Computed values

Task: estimate the PET-MAD-S 1.6 (machine-learned potential) result for tetragonal KTaAs₂ (I-42d, No. 122).
Answer: formation energy -0.3 eV per atom

Task: estimate the rVV10 result for GeSb2Te4 (R3m) (+2% uniaxial strain along [11-20]).
Answer: lowest optical phonon at the zone centre (negative if imaginary) 31.29 cm⁻¹

Task: estimate the HSE06 result for monoclinic WO₃ (P2₁/c, No. 14) (remark: doubtful).
Answer: volume 14 Å³ per atom
Measurements on it find a volume of 13.24 Å³/atom (diffraction).

Task: estimate the r2SCAN result for trigonal TaNb₂N₃ (P31m, No. 157).
Answer: volume 13 Å³ per atom